First-principles data

Crystal & Symmetry & System & Theory & Remark & Result & measured \\
\hline
ilmenite-type manganese metastannate & - & under +1.5% shear between [11-20] and [0001] & r²SCAN & not the ground state & largest atomic spin magnetic moment 4.529 μB & - \\
Hf$_2$TiSiO$_8$ & Cmm2, No. 35 & ε$_{biax}$ = +2% in the (100) plane & GGA-PBE & - & mean atomic volume 11.4 Å³/atom & - \\
HfW & Pm-3m & - & LDA & - & mean atomic volume 17.4 Å³/atom & - \\
CSi$_3$O$_8$ & C2/m, No. 12 & - & GGA-PBEsol & - & wavenumber of the lowest-lying optical phonon at the Brillouin zone centre (negative if imaginary) -417.8 cm-1; one-third of the trace of the high-frequency dielectric tensor 4.258; directionally averaged long-wavelength refractive index 2.063 & - \\
PbPd$_3$S$_4$ & Pmmm, No. 47 & - & MACE-MPA-0 (machine-learned potential) & - & formation energy from the elements -0.28 eV/atom & - \\
Ca$_2$Fe$_7$P$_4$ & Pmn2$_1$, No. 31 & - & GGA-PBE & - & formation energy from the elements -0.58 eV/atom & - \\
PbSnS$_3$ & R3m, No. 160 & ε$_{biax}$ = +2.4% in the (0001) plane & rev-vdW-DF2 & doubtful & strain energy E$_s$ 5.272 meV per atom & - \\
ordered Ba$_{0.5}$Ca$_{0.5}$Sb$_2$ & Pm, No. 6 & -3% equibiaxial strain in (100), other strain components zero & PET-OMAD-S (machine-learned potential) & - & strain energy E$_s$ 15.99 meV per atom; average in-plane stress (tensile positive) -2.940 GPa & - \\
CrZn$_2$Te$_3$ & Imm2, No. 44 & 6 GPa & GGA-PBEsol & - & average DOS within approximately ±0.2 eV of the Fermi level 0.350 states/eV per atom; spin polarization near the Fermi level 100 %; largest atomic spin magnetic moment 4.067 μB & - \\
In$_3$AlGa$_2$N$_6$ & P31m, No. 157 & uniaxial strain ∥ [0001]: +3%, transverse dimensions constant & PBE0@PBE & - & calculated E$_g$^dir 1.986 eV & - \\
SrCaSn$_2$O$_6$ & I-42m, No. 121 & - & vdW-DF-C09 & doubtful: it includes the strain energy of another functional's geometry & formation energy from the elements -2.41 eV/atom & - \\
Ni2GeSi & Pmc21 & -1.5% biaxial strain in the (001) plane & WC & - & calculated band gap 0.00 eV & - \\
Sn7C & P-43m & -4.5% biaxial strain in the (001) plane, other dimensions held & GGA-PBE & - & average nearest-neighbor distance ⟨d$_{NN}$⟩ 2.454 Å; shortest C–neighbor distance in the first coordination shell 2.258 Å; maximum distance from C to its first-shell neighbors 2.258 Å & - \\
CuAu-ordered InGaP2 & P-4m2 & - & PBE+D3(BJ) & - & calculated E$_g$^dir 0.981 eV & Ga0.5In0.5P (alloy, F-43m): band gap = 1.9 eV (298 K, direct, random alloy (disordered Ga/In)) \\
GeSi$_2$ & Cm, No. 8 & +1.5% equibiaxial strain in (001), other strain components zero & PET-OMat-S (machine-learned potential) & - & strain energy E$_s$ 5.272 meV per atom; average in-plane stress (tensile positive) 2.574 GPa & - \\
Mo3ReS8 & Imm2 & at a pressure of 3 GPa & GGA-PBE & - & average DOS within approximately ±0.4 eV of the Fermi level 0.240 states/eV per atom & - \\
SnGe$_3$SSe$_3$ & Pm, No. 6 & 1 GPa & revTPSS & - & calculated band gap 0.61 eV & - \\
Ba$_2$TiSnO$_6$ & Fm-3m, No. 225 & - & PET-OMat-S+D3(BJ) (machine-learned potential) & - & mean atomic volume 13.6 Å³/atom & - \\
matlockite-type SrFBr & - & under +3.6% shear between [001] and [110] & GGA-PBEsol & without LO-TO splitting & top zone-centre optical mode 289 cm-1 & - \\
Hf3ZrSe8 & C2/m & P-3m1 order & rev-vdW-DF2 & doubtful: it includes the strain energy of another functional's geometry & ΔE relative to the C2/m configuration 0.082 meV per atom & - \\
Mn$_6$ZnGeC$_2$ & P4/mmm, No. 123 & - & GGA-PBE & - & net magnetic moment μ 0.76 Bohr magnetons per atom & - \\
tetragonal PbTiO3 & P4mm & +2% biaxial strain in the (001) plane & GGA-PBEsol & - & calculated band gap 1.64 eV & - \\
CaCu2O2 & I41/amd & at 15 GPa & GGA-PBE & - & calculated band gap 1.11 eV & - \\
zinc-blende aluminum nitride & - & ε$_{biax}$ = -2% in the (111) plane & PET-OMAD-S (machine-learned potential) & - & mean atomic volume 10.2 Å³/atom & unstrained AlN (P63mc): volume = 10.43 Å³/atom (diffraction) \\